First-principles data

compound & symmetry & case & theory & remark & result & experiment \\
\hline
Nb2MoReS8 & Pmm2 & - & r2SCAN+D3(BJ) & doubtful & density of states N(E) averaged over approximately E$_{F}$ ± 0.4 eV 0.228 states/eV per atom & - \\
LiAgF$_{2}$ & #31 & - & GGA-PBE & - & theoretical direct gap E$_{g}$,dir 1.662 eV & - \\
FePd2Ni4 & C2/m & (100) surface, 12.7 Å film & GGA-PBEsol & - & surface energy γ 2.19 J/m^2 & - \\
1T-TiS$_{2}$ & - & S-site P (P$_{S}$), biaxial ε$_{∥}$ = +1.5% on (0001), doping level 1/18 & PET-MAD-S 1.6 (machine-learned potential) & doubtful: it includes the strain energy of another functional's geometry & ΔE$_{sub}$ 2.34 eV & - \\
ordered WS$_{1.75}$Se$_{0.25}$ & #6 & neutral S-site vacancy (V$_{S}$) (site 1 of 7), supercell size: 24 atoms, reference: pure elements & GGA-PBE & doubtful: it includes the strain energy of another functional's geometry & ΔE$_{f}$ 3.10 eV & - \\
InGa$_{2}$As$_{3}$ & #156 & neutral In on the Ga site (In$_{Ga}$) (site 2 of 2), supercell size: 24 atoms, reference: pure elements & PET-OMat-S (machine-learned potential) & - & ΔE$_{f}$ 0.22 eV & - \\
Ga$_{3}$P$_{2}$As(11$\bar{2}$0) surface & #156 & 3.9 Å slab & GGA-PBEsol & - & electron affinity (EA) 3.78 eV & - \\
2H-WS$_{2}$ & - & sheet, 2 ML & DFT-LDA & - & cleaving energy 0.30 J/m^2 & - \\
HfCl$_{4}$ & #13 & - & PBE+D3(BJ) & - & volume per atom 27.7 Å³ per atom & volume 27.35 Å³/atom (diffraction) \\
PdPt3As8 & R-3 & - & GGA-PBEsol & - & volume per atom 17.9 Å³ per atom & - \\
ordered In$_{0.5}$Ga$_{0.5}$P & #156 & - & HSE06@PBE & - & theoretical direct gap E$_{g}$,dir 1.209 eV & In0.5Ga0.5P (alloy, F-43m): band gap 1.9 eV (295 K) \\
ordered GeS$_{0.25}$Se$_{0.75}$ & #26 & sheet, 1-layer & HSE06@PBE & - & electron affinity (EA) 3.09 eV & - \\
PtSi$_{4}$(101) surface & #125 & 7.3 Å slab & GGA-PBE & - & WF 4.59 eV & - \\
Ta$_{2}$O$_{5}$(110) surface & #65 & 11.0 Å slab & PBE0@PBE & - & theoretical band-gap energy 4.98 eV & bulk Ta2O5 (phase not stated): band gap 3.9 eV \\
fergusonite YNbO$_{4}$ & #15 & - & GGA-PBE & - & E$_{form}$ -3.21 eV per atom & - \\
NiCoO$_{2}$(11$\bar{2}$0) surface & #166 & 4.2 Å slab & GGA-PBE & doubtful: it includes the strain energy of another functional's geometry & surface energy γ 1.37 J/m^2 & - \\
Ag2Mg2CO & R3m & under -0.8% of biaxial strain in the (0001) plane (on the ordered crystal's own axes) & GGA-PBE & - & density of states N(E) averaged over approximately E$_{F}$ ± 0.4 eV 0.291 states/eV per atom & - \\
HfNbTa$_{4}$Si$_{12}$ & #23 & - & r2SCAN meta-GGA & - & density of states N(E) averaged over approximately E$_{F}$ ± 0.4 eV 0.265 states/eV per atom; HfTa$_{2}$Si$_{6}$–NbTa$_{2}$Si$_{6}$ mixing energy (C222 endmembers as reference) 0.808 meV/atom & - \\
Ge$_{3}$Si$_{3}$P$_{4}$As$_{2}$ & #8 & sheet, 1-layer & DFT-LDA & doubtful & electron affinity (EA) 4.17 eV & - \\
ordered Mg$_{0.5}$Zn$_{0.5}$Cl$_{2}$ & #12 & - & DFT-LDA & doubtful: it includes the strain energy of another functional's geometry & E$_{form}$ -1.68 eV per atom & - \\
CrIrCoPb & #216 & - & PET-OMat-S (machine-learned potential) & - & E$_{form}$ 0.37 eV per atom & - \\
rock-salt LiBr & Fm-3m & (001) surface, 13.5 Å film & HSE06@PBE & - & theoretical band-gap energy 6.07 eV & bulk LiBr (Fm-3m): band gap 7.9 eV \\
TiTaCN & #160 & Ta-site Sb (Sb$_{Ta}$), 1/7 substitution & GGA-PBEsol & - & density of states N(E) averaged over approximately E$_{F}$ ± 0.4 eV 0.318 states/eV per atom & - \\
MgPbO$_{2}$(100) surface & #129 & 8.0 Å slab & LAK & - & electron affinity (EA) 2.91 eV & - \\
MgZn2-type ScRu$_{2}$ & - & Sc-site Ti (Ti$_{Sc}$), 8.33% Ti substitution & GGA-PBEsol & - & density of states N(E) averaged over approximately E$_{F}$ ± 0.4 eV 1.016 states/eV per atom & - \\
KCu$_{3}$S$_{2}$ & #12 & neutral Cu-site vacancy (V$_{Cu}$) (10-fold site), supercell size: 36 atoms, reference: pure elements & MACE-MPA-0 (machine-learned potential) & - & ΔE$_{f}$ 0.09 eV & - \\
BiI$_{3}$ & - & sheet & WC & - & ionization potential 6.63 eV & - \\
AlN & #36 & Al-site Cd (Cd$_{Al}$), biaxial ε$_{∥}$ = +3% on (10$\bar{1}$0), 6.25% Cd & GGA-PBEsol & - & total spin magnetic moment of the cell 0.999 μB; maximum local spin moment 0.150 μB & - \\
ordered ZnSn$_{0.5}$Si$_{0.5}$N$_{2}$ & #82 & - & PET-MAD-S 1.6 (machine-learned potential) & - & volume per atom 11.8 Å³ per atom & - \\
Sb$_{2}$SeTe$_{2}$ & - & neutral Te-site vacancy (V$_{Te}$) in a sheet, 35-atom simulation cell & HSEsol & - & ionization potential 4.91 eV & - \\
Ta$_{5}$NbN$_{6}$ & #189 & - & GGA-PBEsol & - & E$_{form}$ -1.34 eV per atom & - \\
Hg$_{2}$AsI(11$\bar{2}$0) surface & #160 & 4.4 Å slab & DFT-LDA & - & electron affinity (EA) 3.82 eV & - \\